Simulation summary

Crystal  Space group  Method  Volume [Å³/atom]  measured
alpha-PbO2-type SnO2  Pbcn  SOGGA  11.9  SnO2 (P42/mnm): volume 11.92 Å³/atom (diffraction)
NiAuSn$_{8}$  C222  PET-OMat-S (machine-learned potential)  25.0  -